First-principles data

BaDyCuTe3 (Cmcm) by HSE06 (remark: 4f levels left out) → calculated electronic band gap 1.13 eV
ZrTiIr (I4mm) by r2SCAN → total magnetic moment per atom 0.00 Bohr magnetons per atom
Ca2Cu2HfS5 (101) (C2/m) by the study of adsorption in HSE06 (starting from r2SCAN's structures) (remark: at this coverage) → DFT-HSE06 adsorption energy of atomic hydrogen 0.17 eV
Mn3Si4 (I4/mmm) by r2SCAN (remark: the magnetic order is undecided) → maximum local magnetic moment 0.87 μB, net magnetization 0.12 T, abs(P(E_F)) 85 %, E(lowest non-FM order) − E(FM) 2 meV per magnetic atom
La7InNb24O72 (Cm) by HSE06 → bandgap calculated with spin–orbit coupling (SOC) 3.41 eV
Zr6Ni2N (C2/m) by r2SCAN → compression modulus 128 GPa
MgZnSe2 (I-42d) by HSE06 → calculated electronic band gap 2.97 eV
alpha-Cu3V2O8 (210) by r2SCAN+U+rVV10 → surface energy σ 0.86 J/m2
Pt9Ag17Sb (R3m) by r2SCAN → crystallographic density D_x 13.75 g/cm^3, energy relative to the most stable decomposition products 39 meV/atom, cohesive energy of the solid 3.84 eV/atom, DOS at E_F 0.40 per eV per atom
BiNbO4 (Pbcn) by r2SCAN → average volume per atom 14.2 Å^3/atom [lab value: BiNbO4 (P-1): volume 13.55 Å³/atom (diffraction)]
Sc5O2 (C2/m), temperature: 1600 by PET-MAD → maximum minus minimum axial CTE (300–1600 K, uMLIP MD) 1.6 ppm/K
IrTe2 (C2/m) by r2SCAN+rVV10 → total magnetic moment per atom 0.00 Bohr magnetons per atom
HgTeSe2 (100) (C2/m) by r2SCAN+rVV10 → surface energy σ 0.27 J/m2
Ba4Cu2Sc2O9 (101) (Fmmm) by r2SCAN (remark: may be polar) → surface energy σ 0.96 J/m2
HfMoTc (Imma), (110) surface by r2SCAN → surface energy σ 2.90 J/m2
Co4Ga3Ge (21-31) (R3) by RPBE → O adsorption energy (RPBE) 0.134 eV
Ca3Ag2Ga9 (Pmmn) by r2SCAN → crystallographic density D_x 5.92 g/cm^3, energy relative to the most stable decomposition products 7 meV/atom, cohesive energy of the solid 3.11 eV/atom, DOS at E_F 0.21 per eV per atom
MgZn7Sn8As16 (112) (I-4) by r2SCAN (remark: may be polar) → surface energy σ 0.78 J/m2
Sc5Sn (Cmmm) by r2SCAN → ΔH_f -0.30 eV/atom
half-Heusler LiMgSb (F-43m) by r2SCAN+rVV10 → shear modulus 30 GPa, Young's modulus 72 GPa
rock-salt TmSb by r2SCAN → crystallographic density D_x 8.46 g/cm^3, energy relative to the most stable decomposition products -316 meV/atom, DOS at E_F 0.11 per eV per atom
SrCu3Al5 (Pnma), elements: metals by r2SCAN → lowest antisite pair formation energy 0.22 eV
TbSeBr (Pmmn) by rev-vdW-DF2 (remark: 4f moments left out) → total magnetic moment per atom 0.00 Bohr magnetons per atom
TcGaSi (I4mm) by r2SCAN → average volume per atom 13.5 Å^3/atom
Zn32O16TeS15 (I-4), start: r²SCAN by GW (G0W0@r2SCAN) → calculated electronic band gap 2.53 eV
Y36VW5O72 (P-1) by r2SCAN (remark: the magnetic order is undecided) → maximum local magnetic moment 0.03 μB, net magnetization 0.01 T, abs(P(E_F)) 61 %
BiTi2O6 (P-31m) by r2SCAN → ΔH_f -2.37 eV/atom
Na2ZrO3 (C2/c) by r2SCAN → self-trapped electron level depth 1.09 eV, energy gain on self-trapping of an excess electron 0.24 eV, E_CBM − E_level for an electron self-trapped on zirconium 1.09 eV
AuGeTe (P-3m1) by r2SCAN+D4 → average volume per atom 28.1 Å^3/atom
rock-salt HfC (Fm-3m), spin-restricted by r2SCAN → ΔH_f -1.10 eV/atom [lab value: HfC (Fm-3m): formation enthalpy -230.1 kJ/mol (298 K)]
Cd2GaBi5 (11-1) (Cm) by r2SCAN+rVV10 → surface energy σ 0.47 J/m2
BiInO3 (Pna21), (110) surface by r2SCAN (remark: about 0.7 eV more on a face of like energy; a learned potential puts a cut that couldn't be used 0.13 J/m² lower) → electron affinity χ from a semilocal functional 2.19 eV, depth of the valence band maximum below the vacuum level in semilocal DFT 5.65 eV